Simulation summary

crystal	space group	system	theory	remark	result	expt.
monoclinic CsGaTe2 (cesium gallium telluride)	C2	-	DFT-r2SCAN	-	frequency of the lowest Γ-point optical mode (negative values denote imaginary frequencies) 19.29 1/cm; average electronic part of the relative permittivity 4.169; mean long-wavelength refractive index 2.042	-
tetragonal Sc2CoIn intermetallic	P4/mmm	-1.5% (100) biaxial strain	HISS	-	frequency of the lowest Γ-point optical mode (negative values denote imaginary frequencies) 128.0 1/cm	-
tetragonal ZnPbP2 (zinc lead phosphide)	I-42d	constrained to the ZnSnP2 lattice	DFT-HSE06	-	calculated lowest direct bandgap 0.806 eV	-
Rb2NaTa3O9	P-3m1	-	r2SCAN+D3(BJ)-ATM	without LO-TO splitting	highest Γ-point phonon frequency 902 1/cm	-
chalcopyrite CuAlSe2	I-42d	-2% biaxial strain in the (100) plane	SevenNet-0 (machine-learned potential)	-	mean atomic volume 21.9 Å³/atom	unstrained CuAlSe2 (I-42d): volume 21.54 Å³/atom (diffraction)
tetragonal Ga2S2Te	I4_1md	-	DFT-PBEsol	-	highest Γ-point phonon frequency of the simulation cell 376.5 1/cm	-
rhombohedral ordered In0.375Ga0.625P0.25As0.75	R3m	+1.6% (0001) biaxial strain	DFT-HSE06	-	calculated bandgap 0.58 eV	-
monoclinic ordered BeSnP1.5As0.5	C2	-	DFT-PBEsol	-	polycrystalline transverse sound velocity 3.345 km/s; elastic-constant Debye temperature TD 406.0 K	-
tetragonal AlBP2	P-4m2	at 4 GPa	DFT-PBEsol	-	mean atomic volume 15.2 Å³/atom	-
tetragonal Zn4Si (zinc silicide)	I-42m	-	DFT-r2SCAN	-	calculated bandgap 0.00 eV	-
monoclinic ordered AgInS0.5Te1.5	C2	at 1.5 GPa	SevenNet-l3i5 (machine-learned potential)	without LO-TO splitting	highest Γ-point phonon frequency 261 1/cm	-
monoclinic Y2SeS2	C2/m	-	DFT-PBEsol	-	static dielectric constant ε0 16.7	-
orthorhombic Ta2O5 (tantalum oxide)	Cmmm	at 6 GPa	B3PW91	-	calculated bandgap 3.92 eV	Ta2O5 (Amm2) at ambient pressure: band gap 4.0 eV (powder, diffuse reflectance)
Y5AlN6	Cmmm	on the lattice of Sc5AlN6	DFT-PBEsol	-	mean density of states in a window of roughly ±0.4 eV centred on EF 0.104 states/eV per atom	-
Heusler Fe2MnSi	-	uniaxially strained by -0.75% along [001]	DFT-HSE06	doubtful	frequency of the lowest Γ-point optical mode (negative values denote imaginary frequencies) 146.3 1/cm	-
Ba2SrLu4O9	R3	-	DFT-r2SCAN	-	effective mass of electrons 0.46 m_e	-
trigonal CsNaMoCl6 (cesium sodium molybdenum chloride)	P312	+1.2% (0001) biaxial strain	DFT-PBEsol	-	mean atomic volume 33.5 Å³/atom	-
tetragonal MgAg2SnSe4 (magnesium silver tin selenide)	I-42m	-	TPSS	doubtful: the gap is so narrow that the bands may be inverted	orientationally averaged effective hole mass (harmonic average) 0.147 m_e	-
Sn5SSe4	C2/m	-	r2SCAN+rVV10	-	mean atomic volume 26.2 Å³/atom	-
orthorhombic Rh3PtB4 (rhodium platinum boride)	C222	-	DFT-PBEsol	doubtful: it relaxed to a cell whose proportions differ from the given one's by over 8%	mean atomic volume 12.9 Å³/atom	-
monoclinic As2Se3	C2/m	-	r2SCAN+D3(BJ)	-	enthalpy of formation -0.12 eV atom⁻¹	As2Se3 (monoclinic, P21/c): formation enthalpy -102.5 kJ/mol (298.15 K)
trigonal PtSn2SSe5	P3m1	at 4 GPa	DFT-r2SCAN	doubtful: the gap is so narrow that the bands may be crossed or inverted	calculated lowest direct bandgap 1.212 eV	-
orthorhombic B5PAsSb3	Imm2	at 1 GPa	OFR2	doubtful: the gap is so narrow that the bands may be crossed or inverted	calculated lowest direct bandgap 0.135 eV	-
tetragonal AuO (gold oxide)	P4_2/mmc	-	DFT-HSE06	-	mean atomic volume 15.1 Å³/atom	-
orthorhombic ordered Ga0.5Al1.5NP	Cmm2	-	MACE-MPA-0 (machine-learned potential)	-	elastic-constant Debye temperature TD 509.0 K	-
tetragonal Mg2AgInSe4 (magnesium silver indium selenide)	I-42m	-	PET-OMat-S (machine-learned potential)	-	frequency of the lowest Γ-point optical mode (negative values denote imaginary frequencies) 43.76 1/cm	-
orthorhombic GaAl2P3 (gallium aluminum phosphide)	Imm2	uniaxial [100] strain of +2%, laterally clamped	DFT-PBEsol	-	total energy per atom referenced to zero strain 3.830 meV per atom; uniaxial normal stress (compression negative) 3.056 GPa	-
monoclinic SrSnTe2 (strontium tin telluride)	Cm	-	DFT-HSE06	-	mass density 5.315 g/cm^3; mean NN distance 3.062 angstrom; length of lattice vector a 6.614 angstrom; b 6.545 angstrom; unit-cell parameter c 6.662 angstrom; conventional unit cell angle β 90.74 °	-
trigonal BaAl2SnO6 (barium aluminum tin oxide)	P-3m1	-	HSEsol	-	calculated bandgap 2.62 eV	-
In5GaAs2Sb4	Cm	-	DFT-r2SCAN	-	length of lattice vector a 19.48 angstrom; b 4.484 angstrom; unit-cell parameter c 8.981 angstrom; mass density 5.572 g/cm^3; mean NN distance 2.674 angstrom; conventional unit cell angle β 103.3 °	-
trigonal ScAl5N6 (scandium aluminum nitride)	P3m1	-1.5% (0001) biaxial strain	DFT-r2SCAN	-	total energy per atom referenced to zero strain 6.894 meV per atom; mean in-plane stress σ∥ (positive = tensile) -6.612 GPa	-
B4AlN2As3	R3m	-	DFT-r2SCAN	-	mean density of states in a window of roughly ±0.2 eV centred on EF 0.039 states/eV per atom	-